| compound | symmetry | system | functional | result | lab value |
|---|---|---|---|---|---|
| InAlNSb | R3m | - | DFT-PBE | cell parameter a 3.944 Å; cell length c 19.84 Å; theoretical density 5.173 g/cm^3; average nearest-neighbor distance 2.175 Å | - |
| Mn1 N1 P1 Sn1 | P3m1, no. 156 | +0.5% axial strain in the [1-100] direction | DFT-PBEsol | cell parameter a 3.332 Å; cell length c 6.716 Å; theoretical density 5.640 g/cm^3; average nearest-neighbor distance 2.037 Å; d_min(P–first shell) 2.195 Å; first-shell P bond distance (max.) 2.196 Å | - |
| C7 Ge1 Si8 | Pm, no. 6 | (100)-plane biaxial strain: +2% | DFT-PBEsol | cell parameter a 5.502 Å; lattice parameter b 3.187 Å; cell length c 10.89 Å; theoretical density 3.376 g/cm^3; average nearest-neighbor distance 1.930 Å; d_min(C–first shell) 1.870 Å | - |
| Ge2 Sn1 Te3 | P1, no. 1 | - | DFT-PBEsol | cell parameter a 4.255 Å; lattice parameter b 6.089 Å; cell length c 7.383 Å; theoretical density 6.479 g/cm^3; average nearest-neighbor distance 2.862 Å | - |
| rock salt rubidium bromide | - | - | DFT-PBEsol | cell parameter a 6.848 Å; theoretical density 3.421 g/cm^3; average nearest-neighbor distance 3.424 Å; closest interatomic contact involving rubidium 3.424 Å | a = 6.85 Å (rock-salt, 298 K), density 3.359 g/cm³ (single crystal, 300 K) |
| Ag1 Au1 Sn8 | C222, no. 21 | - | DFT-PBEsol | cell parameter a 6.506 Å; lattice parameter b 11.68 Å; cell length c 6.559 Å; theoretical density 8.356 g/cm^3; average nearest-neighbor distance 2.860 Å; d_min(Ag–first shell) 2.864 Å | - |
| Li2 Mn2 O7 Si2 | Ama2, no. 40 | - | PBE+U | cell parameter a 13.38 Å; lattice parameter b 8.600 Å; cell length c 5.089 Å | - |
| Hf1 S2 Sn1 Te2 | - | nanosheet, uniaxial strain of +3% in the sheet plane, transverse to the shortest primitive vector | DFT-PBEsol | cell parameter a 3.695 Å; lattice parameter b 6.999 Å; average nearest-neighbor distance 2.643 Å; separation of the outermost nuclei along the surface normal 3.237 Å; d_min(Te–first shell) 2.909 Å; first-shell Te bond distance (max.) 2.981 Å | - |
| Au4 Br2 Cl1 N3 | C2, no. 5 | -1.5% axial strain in the [100] direction | DFT (r2SCAN) | cell parameter a 11.28 Å; lattice parameter b 5.288 Å; cell length c 8.149 Å; theoretical density 8.623 g/cm^3; average nearest-neighbor distance 2.156 Å; d_min(N–first shell) 1.998 Å | - |
| Ga4TeSeS2 | P3m1 | - | PBE+D3(BJ) | cell parameter a 3.776 Å; cell length c 15.83 Å; theoretical density 4.671 g/cm^3; average nearest-neighbor distance 2.450 Å; d_min(Te–first shell) 2.603 Å; first-shell Te bond distance (max.) 2.603 Å | - |
| In2O (indium suboxide) | Pn-3m, no. 224 | at 2 GPa | DFT (r2SCAN) | cell parameter a 4.984 Å; theoretical density 6.590 g/cm^3; average nearest-neighbor distance 2.158 Å; mean distance between the indium site and the 2 closest atoms 2.158 Å | In2O (phase not stated) at ambient pressure: density 6.99 g/cm³ |
| goethite (HFeO2) | Pnma, no. 62 | - | DFT-PBE | cell parameter a 10.03 Å; lattice parameter b 3.020 Å; cell length c 4.662 Å; theoretical density 4.181 g/cm^3; average nearest-neighbor distance 1.434 Å | a = 9.956, b = 3.021, c = 4.608 Å (295 K, on the paper's own axes), density 4.26 g/cm³ (goethite, X-ray density) |
| Co1 Ru1 Si3 | P-4c2, no. 116 | - | DFT-PBE | cell parameter a 5.522 Å; cell length c 8.666 Å | - |
| GeSi5C2 | R3m | +1% biaxial strain in the (0001) plane | DFT-PBEsol | cell parameter a 3.332 Å; cell length c 36.26 Å; theoretical density 3.389 g/cm^3; average nearest-neighbor distance 2.073 Å; d_min(C–first shell) 1.900 Å; first-shell C bond distance (max.) 2.006 Å | - |
| In2 N7 Sc3 Y2 | R3m, no. 160 | (0001)-plane biaxial strain: +1% | DFT-PBEsol | cell parameter a 3.330 Å; cell length c 55.26 Å; theoretical density 6.010 g/cm^3; average nearest-neighbor distance 2.306 Å; d_min(In–first shell) 2.336 Å; first-shell In bond distance (max.) 2.353 Å | - |
| elpasolite K2NaCrF6 | - | - | PBE+U | cell parameter a 8.436 Å | a = 8.266 Å (elpasolite, X-ray diffraction) |
| Y2O3 | R-3c | +0.75% biaxial strain in the (0001) plane | DFT-PBE | cell parameter a 5.847 Å; cell length c 15.08 Å; theoretical density 5.040 g/cm^3; average nearest-neighbor distance 2.255 Å; d_min(O–first shell) 2.255 Å; first-shell O bond distance (max.) 2.369 Å | unstrained Y2O3 (cubic, Ia-3): density 5.03 g/cm³ (theoretical density) |
| Ge2 Pb1 Si1 | P3m1, no. 156 | (11-20)-plane biaxial strain: -2% | DFT-PBEsol | cell parameter a 4.114 Å; cell length c 13.59 Å; theoretical density 6.226 g/cm^3; average nearest-neighbor distance 2.478 Å; d_min(Pb–first shell) 2.597 Å; first-shell Pb bond distance (max.) 2.693 Å | - |
| Ca1 Cr2 O6 Sn1 | C2, no. 5 | - | PBE+U | cell parameter a 10.43 Å; lattice parameter b 8.964 Å; cell length c 5.253 Å; β (conventional cell) 91.10 degrees | - |
| paraelectric lithium niobate | - | +3% axial strain in the [1-100] direction | DFT-PBEsol | cell parameter a 5.294 Å; cell length c 13.52 Å; theoretical density 4.572 g/cm^3; average nearest-neighbor distance 1.981 Å; d_min(Nb–first shell) 1.972 Å; first-shell Nb bond distance (max.) 1.992 Å | unstrained LiNbO3 (R-3c): a = 5.138, c = 13.499 Å (diffraction); unstrained LiNbO3 (R3c): density 4.63 g/cm³ (single crystal) |
| Cl1 Li4 N1 | R-3m, no. 166 | - | DFT-PBEsol | cell parameter a 3.612 Å; cell length c 19.62 Å; theoretical density 1.735 g/cm^3; average nearest-neighbor distance 2.068 Å; d_min(Cl–first shell) 2.492 Å; first-shell Cl bond distance (max.) 2.492 Å | a = 3.661, c = 19.743 Å (powder X-ray diffraction) |
| Zr4WC5 | R-3m | +1% biaxial strain in the (0001) plane | DFT (r2SCAN) | cell parameter a 3.306 Å; cell length c 39.94 Å; theoretical density 8.020 g/cm^3; average nearest-neighbor distance 2.312 Å; d_min(C–first shell) 2.240 Å; first-shell C bond distance (max.) 2.362 Å | - |
| MoSeS | C2/m | +1% biaxial strain in the (100) plane | r²SCAN+D3(BJ) | cell parameter a 25.94 Å; lattice parameter b 3.267 Å; cell length c 5.647 Å; theoretical density 5.863 g/cm^3; average nearest-neighbor distance 2.447 Å; d_min(Mo–first shell) 2.403 Å | - |
| WNbTe4 | - | sheet | DFT-PBEsol | cell parameter a 3.534 Å; lattice parameter b 6.125 Å; average nearest-neighbor distance 2.729 Å; separation of the outermost nuclei along the surface normal 3.838 Å; d_min(Te–first shell) 2.710 Å; first-shell Te bond distance (max.) 2.793 Å | - |
| O6 Pb1 Sn1 Sr1 Zr1 | P4/mmm, no. 123 | at 2.5 GPa | DFT-PBEsol | cell parameter a 4.092 Å; cell length c 16.28 Å; theoretical density 7.320 g/cm^3; average nearest-neighbor distance 2.200 Å; d_min(Zr–first shell) 2.047 Å; first-shell Zr bond distance (max.) 2.074 Å | - |
| Cd1 Pb1 Se1 Te1 | Pmm2, no. 25 | - | DFT-PBE | cell parameter a 4.573 Å; lattice parameter b 4.919 Å; cell length c 6.842 Å; theoretical density 5.678 g/cm^3; average nearest-neighbor distance 2.829 Å | - |
| Ca1 Cd2 P2 | P-3m1, no. 164 | at 1.5 GPa | DFT-PBEsol | cell parameter a 4.226 Å; cell length c 6.860 Å; theoretical density 5.116 g/cm^3; average nearest-neighbor distance 2.655 Å; d_min(Cd–first shell) 2.586 Å; first-shell Cd bond distance (max.) 3.091 Å | Ca1 Cd2 P2 (CaAl2Si2 type, P-3m1) at ambient pressure: density 4.87 g/cm³ (X-ray density, X-ray diffraction); Ca1 Cd2 P2 (P-3m1) at ambient pressure: a = 4.277, c = 7.031 Å (diffraction) |
| Ge2 Sb1 Sc1 Te5 | P3m1, no. 156 | - | rVV10 | cell parameter a 4.284 Å; cell length c 17.28 Å; theoretical density 5.742 g/cm^3; average nearest-neighbor distance 2.963 Å | - |
| Mn4 O8 Pb1 | C2/m, no. 12 | - | PBE+U | cell parameter a 12.54 Å; lattice parameter b 3.211 Å; cell length c 10.20 Å; β (conventional cell) 123.8 degrees | - |
| α-TiO | C2/m | -1% biaxial strain in the (001) plane | DFT (r2SCAN) | cell parameter a 9.226 Å; lattice parameter b 4.095 Å; cell length c 5.881 Å; theoretical density 4.998 g/cm^3; average nearest-neighbor distance 2.034 Å; d_min(O–first shell) 1.991 Å | TiO (C2/m): a = 9.34 Å (diffraction, on the paper's own axes); unstrained TiO (α, monoclinic, C2/m): density 4.93 g/cm³ (theoretical density) |
| Cr2 Cu1 F7 | C2/c, no. 15 | - | PBE+U | cell parameter a 20.18 Å; lattice parameter b 5.165 Å; cell length c 5.414 Å; β (conventional cell) 93.50 degrees | - |
| O9 Ru2 Sn1 Sr3 | P4/mmm, no. 123 | (110)-plane biaxial strain: -2% | DFT-PBE | cell parameter a 4.010 Å; cell length c 11.83 Å; theoretical density 6.353 g/cm^3; average nearest-neighbor distance 2.136 Å; d_min(Ru–first shell) 1.922 Å; first-shell Ru bond distance (max.) 2.005 Å | - |